DFT results

rhombohedral Cd7ZnSeTe7 (space group R3m), -2% (0001) biaxial strain
functional: r2SCAN meta-GGA
volume per atom: 32.8 Å³/atom

chalcopyrite CuBSe2
functional: DFT (PBEsol)
volume per atom: 16.6 Å³/atom

cubic CoNi7 (space group Fm-3m), -0.5% (001) biaxial strain
functional: MEAM (force field)
volume per atom: 10.9 Å³/atom

trigonal Al3Se2S (space group P3m1)
functional: PET-OMat-S+D3(BJ) (machine-learned potential)
volume per atom: 23.4 Å³/atom

tetragonal Bi2RuNiO6 (space group P4/mmm)
functional: MACE-MPA-0 (machine-learned potential)
volume per atom: 12.3 Å³/atom

rhombohedral Pb3SnMgTe5 (space group R3m), -1% axial strain in the [11-20] direction
functional: DFT (PBEsol)
volume per atom: 31.4 Å³/atom

R-Nb2O5, -1% (010) biaxial strain
functional: MACE-MPA-0+D3(BJ) (machine-learned potential)
volume per atom: 14.3 Å³/atom
expt.: unstrained Nb2O5 (C2/m): volume 14.64 Å³/atom (diffraction)

tetragonal ordered Sn0.25Ge0.75 (space group I-42d)
functional: LAK
volume per atom: 27.3 Å³/atom

Cs2SiH6 (space group Fm-3m), -2% uniaxial strain along [001]
functional: HSE06 hybrid DFT
volume per atom: 17.1 Å³/atom

rhombohedral SrTiF6 (space group R-3m)
functional: vdW-DF2
volume per atom: 13.7 Å³/atom

trigonal ScBi3Sb2Te9 (space group P3m1), +1% axial strain in the [11-20] direction
functional: rev-vdW-DF2
volume per atom: 33.4 Å³/atom

orthorhombic GeSiC3 (space group Imm2), P = 2.5 GPa
functional: r2SCAN meta-GGA
volume per atom: 9.8 Å³/atom

orthorhombic YInPt2O7 (space group Imma)
functional: DFT (PBEsol)
volume per atom: 11.6 Å³/atom

cubic Nb15Ga (space group Pm-3m)
functional: MACE-MPA-0 (machine-learned potential)
volume per atom: 18.0 Å³/atom

monoclinic C8H18N2Te4 (space group C2/m)
functional: HSE06+D3
volume per atom: 13.9 Å³/atom

monoclinic CsAgS3 (space group C2/c), +2% (001) biaxial strain
functional: DFT (PBEsol)
volume per atom: 27.4 Å³/atom

triclinic C12H14Cl2N2O8 (space group P-1), P = 4.5 GPa
functional: PET-OMat-S+D3(BJ) (machine-learned potential)
volume per atom: 8.4 Å³/atom
expt.: C12H14Cl2N2O8 (P-1) at ambient pressure: volume 10.17 Å³/atom (120 K, diffraction)

KHgO (space group C2/m)
functional: r2SCAN meta-GGA
volume per atom: 25.0 Å³/atom

orthorhombic Hf3B4 (space group Immm), P = 15 GPa
functional: PET-OMat-S (machine-learned potential)
volume per atom: 10.9 Å³/atom

trigonal GaB5P6 (space group P3m1), -3% (10-10) biaxial strain
functional: GFN1-xTB (tight binding)
volume per atom: 12.9 Å³/atom

triclinic C16H4F6P2O2 (space group P-1)
functional: r2SCAN+D3(BJ)
volume per atom: 11.8 Å³/atom

rhombohedral HgPbF6 (space group R-3)
functional: DFT (PBEsol)
volume per atom: 16.7 Å³/atom

Fe2CoNiB4 (space group Pm), Pm order
functional: r2SCAN meta-GGA
volume per atom: 7.8 Å³/atom

tetragonal Ca2Ni4AgBi3 (space group P-4m2)
functional: r2SCAN meta-GGA
volume per atom: 20.5 Å³/atom

FeSn2TaO8 (space group Immm)
functional: r2SCAN meta-GGA
remark: not the ground state
volume per atom: 11.6 Å³/atom

tetragonal La2CoNiCu2Si4 (space group P4mm), -1.5% (110) biaxial strain
functional: DFT (PBEsol)
volume per atom: 15.8 Å³/atom

hexagonal ZrRhGa (space group P-62m)
functional: HISS
volume per atom: 16.5 Å³/atom

orthorhombic Y6Ir3CoNi2Zn3 (space group Imm2), -0.75% axial strain in the [001] direction
functional: r2SCAN meta-GGA
volume per atom: 19.1 Å³/atom

Ag2Zn5Al (space group Pbam), +1% biaxial strain in the (010) plane
functional: SevenNet-l3i5 (machine-learned potential)
volume per atom: 16.1 Å³/atom

RhPt5Cu4 (space group P4/mmm)
functional: DFT (PBEsol)
volume per atom: 13.5 Å³/atom

rhombohedral ZrCo5Al2 (space group R-3m)
functional: HISS
remark: doubtful: the run may have ended in a false, metastable or unconverged electronic or spin state
volume per atom: 14.3 Å³/atom

trigonal NaLi2AcSb2 (space group P-3m1)
functional: DFT (PBEsol)
volume per atom: 25.2 Å³/atom